{"compound": "Zn3CdSSe2Te", "space_group": "P1", "system": "+1.6% strain along the [001] axis, no transverse cell relaxation", "method": "HSE", "theoretical minimum direct band gap [eV]": 1.937}
{"compound": "Rb2Te5", "space_group": "C2/m", "method": "GGA-PBEsol", "lowest zone-centre optic mode frequency (negative when imaginary) [cm⁻¹]": 42.38}
{"compound": "Mg-Ni-Ga compound MgNi2Ga", "space_group": "P4/mmm", "system": "in the MgPt2Ga lattice", "method": "BLYP", "net magnetic moment μ [μ_B/atom]": 0.00}
{"compound": "KGaSiS4", "space_group": "I-4", "method": "r²SCAN+D3(BJ)", "heat of formation [eV per atom]": -1.09}
{"compound": "ordered Mg0.8Zn0.2O", "space_group": "R3m", "method": "HSE", "heat of formation [eV per atom]": -2.44}
{"compound": "Ba2AlGa3Te8", "space_group": "P-42m", "method": "GGA-PBEsol", "theoretical band gap [eV]": 0.53}
{"compound": "GaAl3PAs3", "space_group": "Cm", "method": "HSE12s", "mean atomic volume [Å3/atom]": 22.2}
{"compound": "SeO2", "space_group": "P212121", "method": "GGA-PBEsol", "bulk modulus [GPa]": 18}
{"compound": "cubic BaNbO3", "system": "P = 10 GPa", "method": "PET-OMAD-S (machine-learned potential)", "remark": "without LO-TO splitting", "highest Γ-point phonon frequency [cm⁻¹]": 601}
{"compound": "rutile-type ZrO2", "space_group": "P42/mnm", "system": "at 2 GPa", "method": "GGA-PBEsol", "theoretical minimum direct band gap [eV]": 3.634, "experiment": "ZrO2 (monoclinic, P21/c) at ambient pressure: smallest direct gap 5.3 eV (electron energy loss spectroscopy)"}
{"compound": "In5AlP4Sb2", "space_group": "P3m1", "system": "+1.5% [1-100] uniaxial strain", "method": "r²SCAN", "a [Å]": 4.313, "unit-cell edge length c [Å]": 21.03, "density ρ [g/cc]": 4.797, "mean nearest-neighbour (NN) spacing [Å]": 2.572, "shortest center-to-vertex distance in the Al coordination polyhedron [Å]": 2.362, "maximum first-shell Al–neighbour separation r_max [Å]": 2.577}
{"compound": "La2S2BrI", "space_group": "Pmm2", "method": "MACE-MPA-0+D3(BJ) (machine-learned potential)", "remark": "doubtful: it relaxed to a cell whose proportions differ from the given one's by over 8%", "lowest zone-centre optic mode frequency (negative when imaginary) [cm⁻¹]": 14.17}
{"compound": "tin sulfide Sn3S", "space_group": "R-3c", "method": "LDA (VWN)", "density of states within about 0.2 eV of the Fermi energy [states/eV per atom]": 0.521}
{"compound": "CaSi2O5", "space_group": "C2/c", "system": "in the CaGe2O5 lattice", "method": "r²SCAN", "lowest zone-centre optic mode frequency (negative when imaginary) [cm⁻¹]": 110.0, "average ε∞": 3.108, "n_avg (long-wavelength limit, mean over directions)": 1.763}
{"compound": "ZrNb3C4", "space_group": "Pm-3m", "method": "HSE", "theoretical band gap [eV]": 0.00}
{"compound": "Cd2Zn3S4Se", "space_group": "Imm2", "method": "PET-OMat-S (machine-learned potential)", "GH [GPa]": 24.99, "VRH Young's modulus [GPa]": 65.73, "Poisson's ratio νH in the Hill approximation": 0.315, "longitudinal wave velocity of the polycrystalline aggregate [km/s]": 4.529, "S-wave velocity of the polycrystalline material [km/s]": 2.353, "Debye temperature (elastic) [K]": 275.2}